{"compound": "PbZn₃S₂Te₂", "space_group": "R3m", "method": "PET-OMat-S (machine-learned potential)", "atomic volume [Å^3/atom]": 27.7}
{"compound": "InAlS₃", "space_group": "Cmc2₁", "method": "rVV10", "remark": "doubtful", "reciprocal of the direction-averaged inverse hole effective mass [m_0]": 0.865}
{"compound": "CuAl₄", "space_group": "R-3m", "method": "PBEsol", "intrinsic resistivity at 300 K [μΩ cm]": 5.4}
{"compound": "Ba₂ZnPb", "space_group": "Fm-3m", "method": "PBEsol+SOC", "wavenumber of the lowest-lying optical phonon at the Brillouin zone centre (negative if imaginary) [cm⁻¹]": 56.46}
{"compound": "Fr2BaCl4", "space_group": "I4/mmm", "method": "HISS", "computed E_gap [eV]": 6.20}
{"compound": "MoCu₂", "space_group": "Fd-3m", "system": "on the lattice of MoNi2", "method": "HSEsol+SOC", "electronic density of states near the Fermi level (within about 0.2 eV) [states/eV per atom]": 0.613}
{"compound": "K₂NaSb", "space_group": "F-43m", "method": "PET-OMat-S (machine-learned potential)", "atomic volume [Å^3/atom]": 34.4}
{"compound": "BaCa₂S₃", "space_group": "Immm", "method": "HSEsol", "wavenumber of the lowest-lying optical phonon at the Brillouin zone centre (negative if imaginary) [cm⁻¹]": 92.01}
{"compound": "ordered Sn₀.₆Ge₀.₄S₂", "space_group": "P-3m1", "system": "-2.4% biaxial strain in the (0001) plane, other dimensions held", "method": "rVV10", "wavenumber of the lowest-lying optical phonon at the Brillouin zone centre (negative if imaginary) [cm⁻¹]": 18.00}
{"compound": "MnCd₃Se₄", "space_group": "P-42m", "method": "MACE-MPA-0 (machine-learned potential)", "B0 [GPa]": 42}
{"compound": "SnPtS₃Se", "space_group": "Cm", "system": "+2% uniaxial strain along [001]", "method": "rVV10", "wavenumber of the lowest-lying optical phonon at the Brillouin zone centre (negative if imaginary) [cm⁻¹]": 84.68}
{"compound": "BaPdSiGe₂", "space_group": "I4mm", "method": "PET-OMat-S (machine-learned potential)", "atomic volume [Å^3/atom]": 21.6}
{"compound": "Heusler ScPd₂Sn", "space_group": "Fm-3m", "method": "PBEsol", "electronic density of states near the Fermi level (within about 0.2 eV) [states/eV per atom]": 0.482, "mean Fermi speed [10⁵ m/s]": 4.939, "directionally averaged bare plasma frequency [eV]": 4.364, "product of resistivity and electron mean free path, averaged over directions [10⁻¹⁶ Ω m²]": 14.17}
{"compound": "NiAl₂S₄", "space_group": "C2/m", "system": "on the lattice of NiGa2S4", "method": "r2SCAN+rVV10", "net spin moment [Bohr magnetons per atom]": 0.00}
{"compound": "HfPt₂SSe₅", "space_group": "P3m1", "method": "r2SCAN+rVV10", "enthalpy of formation [eV/atom]": -0.81}
{"compound": "zircon scandium vanadate", "method": "SCAN+rVV10", "atomic volume [Å^3/atom]": 11.7, "measured": "volume 11.72 Å³/atom (diffraction)"}
{"compound": "ScGa₂AlN₄", "space_group": "P-42m", "method": "r2SCAN", "atomic volume [Å^3/atom]": 11.9}
{"compound": "Ti2PtNiAl2", "space_group": "P-6m2", "method": "r2SCAN", "cell parameter a [Å]": 4.339, "cell length c [Å]": 5.361, "mass per unit volume [g/cm^3]": 7.664, "mean nearest-neighbour (NN) spacing [Å]": 2.545}
{"compound": "RaPH", "space_group": "R3m", "method": "DSH", "computed E_gap [eV]": 2.21}
{"compound": "η-AuSn₄", "space_group": "Ccce", "system": "+1.6% uniaxial strain along [001]", "method": "PBEsol", "electronic density of states near the Fermi level (within about 0.2 eV) [states/eV per atom]": 0.451, "strain energy [meV per atom]": 1.133, "uniaxial stress (+ tensile, − compressive) [GPa]": 0.962}
{"compound": "V₂Pd", "space_group": "Fmmm", "method": "PET-OMat-S (machine-learned potential)", "enthalpy of formation [eV/atom]": -0.16}
{"compound": "Sc2SbBi", "space_group": "P63/mmc", "system": "at 1.5 GPa", "method": "r2SCAN", "atomic volume [Å^3/atom]": 25.9}
{"compound": "TaNb₆Pd", "space_group": "I4/mmm", "method": "PBEsol", "intrinsic resistivity at 300 K [μΩ cm]": 25.1}
{"compound": "Cu₂SiS₃", "space_group": "Cmc2₁", "system": "-2% biaxial strain in the (001) plane", "method": "PBEsol", "computed minimum direct energy gap [eV]": 1.301, "measured": "unstrained Cu2SiS3 (Cc): band gap 2.56 eV (powder)"}